Computed values

crystal  symmetry  system  functional  remark  result  experimental value
AlILiP  #186  +2% isotropic strain within the (0001) plane  PBE+D3  doubtful  density of states N(E) averaged over approximately EF ± 0.2 eV 0.172 states/eV per atom  -
ordered W₀.₅Mo₀.₅  #65  +0.8% strain applied along the [001] axis  AM05  -  density of states N(E) averaged over approximately EF ± 0.2 eV 0.536 states/eV per atom; average Fermi velocity 7.870 10⁵ m/s; E(ε) − E(0) 1.148 meV/atom; uniaxial stress (+ tensile, − compressive) 2.806 GPa  -
white tin (Sn)  -  -3% isotropic strain within the (001) plane  PBE+SOC  -  density of states N(E) averaged over approximately EF ± 0.2 eV 0.463 states/eV per atom; average Fermi velocity 12.24 10⁵ m/s  -
PtSe₂Te₂V  #10  -  PBE+D3(BJ)  -  density of states N(E) averaged over approximately EF ± 0.2 eV 0.568 states/eV per atom; DOS spin polarization near EF 41.98 %; maximum local spin moment 1.526 Bohr magnetons  -
ordered Hf₀.₂Zr₀.₈N  #87  -1.5% strain applied along the [001] axis  r2SCAN  -  density of states N(E) averaged over approximately EF ± 0.2 eV 0.299 states/eV per atom  -
Bi₂Zn₃  #224  at p = 1.5 GPa  PBE+D3(BJ)  doubtful  density of states N(E) averaged over approximately EF ± 0.2 eV 0.276 states/eV per atom  -
Co₂LaP₂  #139  in the unit cell of LaCo₂B₂  PBE  -  density of states N(E) averaged over approximately EF ± 0.2 eV 0.777 states/eV per atom; DOS spin polarization near EF 20.06 %; maximum local spin moment 0.200 Bohr magnetons; polarization-averaged intraband plasma energy 4.205 eV; unscreened plasma energy in the basal plane 4.188 eV; c-axis unscreened plasma energy 4.239 eV  unstrained Co2LaP2 (tetragonal ThCr2Si2-type, I4/mmm): ordered moment 0.44 μB (for Co, neutron powder diffraction)
ordered HgSnSe₀.₅Te₁.₅  #123  in the unit cell of Pb₂Sn₂SeTe₃  PBE  -  density of states N(E) averaged over approximately EF ± 0.2 eV 0.413 states/eV per atom  -
N₂TaZr  #156  at p = 6 GPa  optB88-vdW  -  density of states N(E) averaged over approximately EF ± 0.2 eV 0.726 states/eV per atom; average Fermi velocity 2.887 10⁵ m/s  -
TaVSe5  I4mm  -  PBEsol  -  density of states N(E) averaged over approximately EF ± 0.2 eV 0.668 states/eV per atom  -
IrCuAl4  P4/mmm  -  LDA  -  density of states N(E) averaged over approximately EF ± 0.2 eV 0.414 states/eV per atom  -
BrCu₂N₂Ta  #187  -  LDA  -  density of states N(E) averaged over approximately EF ± 0.2 eV 0.719 states/eV per atom  -
BiO₆Pb₂Ti  #225  at p = 4 GPa  r2SCAN+rVV10  -  density of states N(E) averaged over approximately EF ± 0.2 eV 0.188 states/eV per atom  -
Ni₅Pd  #187  -  PBE  -  density of states N(E) averaged over approximately EF ± 0.2 eV 2.092 states/eV per atom; DOS spin polarization near EF -82.24 %; maximum local spin moment 0.723 Bohr magnetons  -
Mo7Ag  C2/m  +2% biaxial strain in the (001) plane, other dimensions held  PBEsol  -  density of states N(E) averaged over approximately EF ± 0.2 eV 0.708 states/eV per atom; E(ε) − E(0) 20.61 meV/atom; average of the two in-plane principal stresses (tension taken as positive) 10.51 GPa  -
Co₂NiSi₆  #139  -  PBEsol  -  density of states N(E) averaged over approximately EF ± 0.2 eV 0.242 states/eV per atom  -
HfN₃TiZr  #156  -1.5% isotropic strain within the (0001) plane  revPBE  doubtful: the k-mesh, or the interpolation on it, may be too coarse  density of states N(E) averaged over approximately EF ± 0.2 eV 0.336 states/eV per atom  -
RhCo2  C2/m  -  PBEsol  -  density of states N(E) averaged over approximately EF ± 0.2 eV 1.473 states/eV per atom; DOS spin polarization near EF -17.33 %; maximum local spin moment 1.706 Bohr magnetons  -
CdIr₄  #166  -0.75% isotropic strain within the (0001) plane  r2SCAN  -  density of states N(E) averaged over approximately EF ± 0.2 eV 0.875 states/eV per atom; E(ε) − E(0) 3.426 meV/atom; average of the two in-plane principal stresses (tension taken as positive) -4.864 GPa  -
CdB4Si  Pmmm  -  PBEsol  -  density of states N(E) averaged over approximately EF ± 0.2 eV 0.210 states/eV per atom  -
SnGe  Fm-3m  -  LDA  -  density of states N(E) averaged over approximately EF ± 0.2 eV 0.517 states/eV per atom; average Fermi velocity 13.57 10⁵ m/s; polycrystalline shear modulus in the Voigt-Reuss-Hill approximation 22.21 GPa; Young's modulus E in the Hill approximation 60.32 GPa; elastic stiffness c11 156.2 GPa; elastic stiffness c12 27.93 GPa  -
CoRuSi₂  #4  -3% isotropic strain within the (001) plane  PBEsol  doubtful: the average over energy may be far from the value at the Fermi level itself, and can even change the other way  density of states N(E) averaged over approximately EF ± 0.2 eV 0.711 states/eV per atom  -
HfSc3N4  Pm-3m  +3% uniaxial strain along [001], other dimensions held  WC  -  density of states N(E) averaged over approximately EF ± 0.2 eV 0.152 states/eV per atom  -
ordered NaIn₀.₅Al₀.₅  #216  in the unit cell of Na₂InGa  r2SCAN  -  density of states N(E) averaged over approximately EF ± 0.2 eV 0.113 states/eV per atom  -
Pt  -  -  PBE+rVV10L  -  density of states N(E) averaged over approximately EF ± 0.2 eV 1.867 states/eV per atom; average Fermi velocity 4.165 10⁵ m/s; polycrystalline shear modulus in the Voigt-Reuss-Hill approximation 58.86 GPa; Young's modulus E in the Hill approximation 164.3 GPa; elastic stiffness c11 322.9 GPa; elastic stiffness c12 231.3 GPa  shear modulus 64.2 GPa, Young's modulus 168 GPa (fcc), C11 348.7 GPa (single crystal, 300 K, inelastic X-ray scattering), C12 254 GPa (fcc)
ordered TaAs₀.₅P₀.₅  #44  -2.25% isotropic strain within the (001) plane  TPSS  -  density of states N(E) averaged over approximately EF ± 0.2 eV 0.135 states/eV per atom  -
ZrSeTe  -  sheet  LDA (VWN)  -  density of states N(E) averaged over approximately EF ± 0.2 eV 0.230 states/eV per atom  -
Co₂Cu₄PdPt  #99  at p = 10 GPa  LAK  -  density of states N(E) averaged over approximately EF ± 0.2 eV 0.482 states/eV per atom; DOS spin polarization near EF -40.80 %; maximum local spin moment 2.075 Bohr magnetons  -
LaGa2  P6/mmm  +0.75% biaxial strain in the (0001) plane  PBEsol  -  density of states N(E) averaged over approximately EF ± 0.2 eV 0.566 states/eV per atom; average Fermi velocity 4.499 10⁵ m/s; E(ε) − E(0) 1.377 meV/atom; average of the two in-plane principal stresses (tension taken as positive) 1.308 GPa  -
CeTe  Fm-3m  -  r2SCAN  -  density of states N(E) averaged over approximately EF ± 0.2 eV 3.775 states/eV per atom; average Fermi velocity 0.969 10⁵ m/s; DOS spin polarization near EF 82.40 %; maximum local spin moment 0.942 Bohr magnetons  ordered moment 0.2 μB (NaCl structure, for Ce)
SSeTa  #186  in the unit cell of ReSSe  TPSS  -  density of states N(E) averaged over approximately EF ± 0.2 eV 1.072 states/eV per atom  -
CoGe  #221  -  WC  -  density of states N(E) averaged over approximately EF ± 0.2 eV 0.755 states/eV per atom; average Fermi velocity 3.171 10⁵ m/s; DOS spin polarization near EF -45.50 %; maximum local spin moment 0.696 Bohr magnetons  -